First-principles data

1. AsB2N (space group #35), on the lattice of B2NP: PBE+D3(BJ) mean density of states in a window of roughly ±0.2 eV centred on EF 0.045 states/eV per atom
2. ordered PbZr0.5Hf0.5O3 (space group #107): vdW-DF-cx hole eff. mass (directional harmonic avg.) 0.562 m_0
3. BiGeSb3Te7 (space group #156): LDA calculated energy band gap 0.15 eV
4. Co2CuTa (space group #123): PBE enthalpy of formation -0.12 eV/atom
5. cubic perovskite BaF3Li, +3% shear strain between [110] and [001]: PBEsol static dielectric constant 15.2 [observed: unstrained BaF3Li (cubic, Pm-3m): static permittivity 11.71]
6. β-Br8Nb3: HSEsol calculated lowest direct bandgap 0.161 eV [observed: optical gap 0.37 eV (layer-dimerized low-temperature phase, single crystal, FTIR transmission spectroscopy)]
7. C2NbSi (space group #6), +2.4% biaxial strain in the (001) plane: r2SCAN calculated energy band gap 0.00 eV
8. C2SiTi (space group #156): PBE enthalpy of formation -0.18 eV/atom
9. MnO2Zn (space group #26): PBE+U (remark: doubtful) mean density of states in a window of roughly ±0.2 eV centred on EF 0.007 states/eV per atom
10. ordered Sc0.5In0.5N (space group #59): PBE polycrystalline shear wave velocity 4.056 km/s, elastic-constant Debye temperature TD 581.1 K
11. CoGeIr (space group #194): optB88-vdW calculated energy band gap 0.00 eV
12. Ga3Nd (space group #221): PBEsol+U magnetization M 0.00 μ_B/atom